| crystal | space group | case | functional | remark | result | lab value |
|---|---|---|---|---|---|---|
| PtPd3Ge4 | No. 6 | [100]–[010] shear strain: +1.12% | r²SCAN | - | mean nearest-neighbor separation 2.489 Å; minimum first-shell distance around Pt 2.484 Å; maximum first-shell Pt–neighbour separation r_max 3.010 Å | - |
| ordered Ge1.5Si1.5N4 | No. 146 | uniaxial [0001] strain of +1.5% | HSE06 | - | unit-cell edge length a 9.316 Å; length of lattice vector c 5.819 Å; density 4.718 g/cm^3; mean nearest-neighbor separation 1.761 Å; minimum first-shell distance around N 1.733 Å; maximum first-shell N–neighbour separation r_max 1.860 Å | - |
| MgAl2B6 | No. 191 | - | AM05 | - | mean atomic volume 8.6 A^3/atom | - |
| Nb6NiAg | Pm-3 | - | SevenNet-l3i5 (machine-learned potential) | - | shear modulus (VRH average) 47.85 GPa; VRH Young's modulus 132.1 GPa; elastic tensor component C11 286.0 GPa; elastic tensor component C12 131.9 GPa; elastic tensor component C44 34.43 GPa; Poisson's ratio (Voigt–Reuss–Hill average) 0.380 | - |
| Nb4Ir3Rh | No. 47 | - | PET-OMat-S (machine-learned potential) | - | heat of formation -0.48 eV atom⁻¹ | - |
| LaPtAuZn2 | No. 129 | - | PBEsol | - | density 11.35 g/cm^3; mean nearest-neighbor separation 2.667 Å; unit-cell edge length a 4.166 Å; length of lattice vector c 11.15 Å; mean radius of the first coordination shell around the zinc site 2.579 Å | - |
| C10H4Br2N4S4 | No. 14 | 3 GPa | r2SCAN+D3(BJ) | - | unit-cell edge length a 10.79 Å; cell parameter along the b axis 6.122 Å; length of lattice vector c 10.04 Å; density 2.504 g/cm^3; mean nearest-neighbor separation 1.344 Å; minimum first-shell distance around S 1.549 Å | C10H4Br2N4S4 (P21/c): a = 11.234, b = 6.05, c = 11.38 Å (single crystal, 296 K, single-crystal X-ray diffraction, on the paper's own axes) |
| Co5Al | No. 189 | 8 GPa | r²SCAN | - | magnetization M 1.38 μB/atom | - |
| W4Mo3 | No. 139 | +2% strain along [110], no Poisson relaxation | r²SCAN | - | mean nearest-neighbor separation 2.739 Å; minimum first-shell distance around W 2.739 Å; maximum first-shell W–neighbour separation r_max 2.780 Å | - |
| Ni2AuIn | No. 123 | - | r²SCAN | - | heat of formation -0.11 eV atom⁻¹ | - |
| Fe8Au | No. 71 | alternating spin-up and spin-down (001) planes | PBEsol | doubtful: the cells may differ in a second way, such as a distortion that only some of them made, so their differences needn't come from the stated change | density 10.75 g/cm^3; mean nearest-neighbor separation 2.343 Å | - |
| Mg5HgS4Se2 | P3m1 | -4.5% biaxial strain in the (11-20) plane, other dimensions held | MGGAC | - | strong-absorption onset (α = 10 μm⁻¹) 4.470 eV; optical reflectance for 589 nm light 13.61 %; n(589 nm) 2.169; extinction coefficient at 589 nm 0.000; n(193 nm) 2.890; extinction coefficient at 193 nm 0.702 | - |
| cubic quadruple perovskite SrMn7O12 | - | (001) biaxial strain, ε_∥ = -3%, ε_⊥ = 0 | r²SCAN | - | mean nearest-neighbor separation 1.940 Å; minimum first-shell distance around Sr 2.591 Å; maximum first-shell Sr–neighbour separation r_max 2.646 Å | - |
| UFe2In | Fm-3m | - | r²SCAN | doubtful | heat of formation 0.16 eV atom⁻¹ | - |
| Co6PtPd | No. 8 | - | r²SCAN | - | magnetization M 1.57 μB/atom | - |
| Ti5Pt | No. 65 | uniaxial [010] strain of +1% | r²SCAN | - | maximum first-shell Ti–neighbour separation r_max 3.387 Å; average lateral strain -0.307 % | - |